DFT results

ordered NbMo2.5W2.5 in P2/m, #10, SL with (m, n) = (1, 1) | HSE06 | E_form: -0.06 eV per atom
Ba3STeSe in P2/m, 1 + 1 superlattice | PBEsol | volume: 36.4 Å³ per atom
Ti3Sn in Cmcm | HSE06 | volume: 17.6 Å³ per atom
Sr2Li2BiSbTe6 in Pm, #6, SL with (m, n) = (1, 1) | rSCAN | calculated band gap: 1.27 eV
ordered Hf0.25Zr0.25Ti0.5Se0.5Te1.5 in Pm, #6, SL with (m, n) = (2, 2) | r²SCAN+D3(BJ) | E_form: -1.03 eV per atom
Mn2NiPdAl4 in Pmmm, #47, SL with (m, n) = (1, 1) | WC | mean density of states in a window of roughly ±0.4 eV centred on EF: 0.484 states/eV per atom | near-EF spin polarization: -28.36 % | highest spin moment of any atom: 2.350 μ_B
ordered Si0.5Ge0.5SeS in P21, #4, SL with (m, n) = (2, 2) | HSE06+D3 | mean separation ⟨d⟩ between sulfur and its 2 closest neighbors: 2.180 Å | mean separation ⟨d⟩ between selenium and its 2 closest neighbors: 2.314 Å
Rb2MnBr2Cl2 in Cmm2, 2 + 2 superlattice | PBEsol (remark: not the ground state) | density: 3.494 g/cm3 | average nearest-neighbour interatomic distance: 2.771 Å | length of lattice vector a: 7.260 Å | b-axis lattice constant: 16.37 Å | unit cell dimension c: 7.304 Å | average distance between each Br atom and its closest neighbour: 2.639 Å
TiZrSSe3 in Pm | r²SCAN+D3(BJ) | median photon energy of the optical transitions: 2.083 eV
TiRhCu2Ni2 in P-4m2, #115, SL with (m, n) = (2, 2) | PET-OMat-S (machine-learned potential) | bulk modulus B0: 182 GPa
ordered CuAl0.5Ga0.5O2 in P-3m1, #164, SL with (m, n) = (1, 1) | r2SCAN | calculated band gap: 1.72 eV; vs measured: CuAl0.5Ga0.5O2 (alloy, R-3m): band gap 2.84 eV (optical absorption)
Mg2CoRhGa3 in P2/m, 2 + 2 superlattice | PET-OMat-S (machine-learned potential) | E_form: -0.37 eV per atom
ordered Sr0.5Ca0.5TiO3 in P4/mmm, #123, SL with (m, n) = (2, 2) | SOGGA | volume: 11.5 Å³ per atom
EuLiTeH in P4/nmm, #129 | PBEsol0 | calculated band gap: 1.84 eV
PbZnSeTe, two-dimensional structure, bilayer, 0° twist, Se atop Zn | HISS (remark: doubtful) | ionisation energy: 6.05 eV
MgCdScN in P2/m, #10, SL with (m, n) = (3, 3) | r²SCAN+D3(BJ) | volume: 17.6 Å³ per atom
K6OSe2 in P-3m1, #164 | PBEsol | volume: 28.1 Å³ per atom
Ta4CoNi in Cmmm, #65, SL with (m, n) = (2, 2) | r2SCAN | density: 15.11 g/cm3 | average nearest-neighbour interatomic distance: 2.554 Å | length of lattice vector a: 4.903 Å | b-axis lattice constant: 8.699 Å | unit cell dimension c: 17.34 Å | mean separation ⟨d⟩ between nickel and its 10 closest neighbors: 2.591 Å
Ba2HFI2 in P21/m, #11, SL with (m, n) = (2, 2) | GLLB-SC (remark: doubtful) | directionally averaged hole effective mass (harmonic mean): 1.622 m_0
NbVTe4 in P-3m1, #164, SL with (m, n) = (1, 1) | r²SCAN+D3(BJ) | magnetization M: 0.26 Bohr magnetons per atom
SnHgSe2, two-dimensional structure | HSE06+D3(BJ) | calculated min. direct gap: 0.886 eV
TiSnSe2S2 in P2/m, #10, SL with (m, n) = (2, 2) | r²SCAN+D3(BJ) | mean separation ⟨d⟩ between selenium and its 3 closest neighbors: 2.623 Å | mean separation ⟨d⟩ between sulfur and its 3 closest neighbors: 2.518 Å
Cu3Ag3In2 in R-3m, #166, SL with (m, n) = (1, 1) | HSE06 | calculated band gap: 0.00 eV
Cd2HgSe2Te in Imm2, #44 | r2SCAN | CBM effective mass: 0.04 m_0
cubic antiperovskite Ba3SnO | BEEF-vdW | E_form: -1.49 eV per atom
ZrSnSe2S2 in P-4, #81, SL with (m, n) = (2, 2) | PBEsol | E_form: -0.65 eV per atom
A15 V3Sn | HSE06 | mean density of states in a window of roughly ±0.4 eV centred on EF: 0.884 states/eV per atom
ZnSiO3 in R3c, #161 | PBEsol | 193 nm extinction coefficient: 0.288 | long-wavelength index of refraction (isotropic average): 2.006 | birefringence Δn (ne − no): -0.024; vs measured: ZnSiO3 (amorphous): refractive index 1.65 (at 589 nm)
ordered Zr0.5Ti0.5MnCo in P-4m2, #115, SL with (m, n) = (2, 2) | BLYP | mean density of states in a window of roughly ±0.4 eV centred on EF: 1.269 states/eV per atom | near-EF spin polarization: -6.53 % | highest spin moment of any atom: 0.985 μ_B
Al2Te3 in I41md, #109 | r2SCAN | volume: 35.9 Å³ per atom
SrMg2AsP in Cmmm, #65, SL with (m, n) = (1, 1) | HSE06 | density: 3.430 g/cm3 | average nearest-neighbour interatomic distance: 2.763 Å | length of lattice vector a: 5.932 Å | b-axis lattice constant: 13.32 Å | unit cell dimension c: 5.935 Å | mean separation ⟨d⟩ between phosphorus and its 4 closest neighbors: 2.577 Å
GdLuO3 in P-3m1, #164, SL with (m, n) = (2, 2) | PBEsol | directionally averaged hole effective mass (harmonic mean): 0.962 m_0 | highest spin moment of any atom: 6.773 μ_B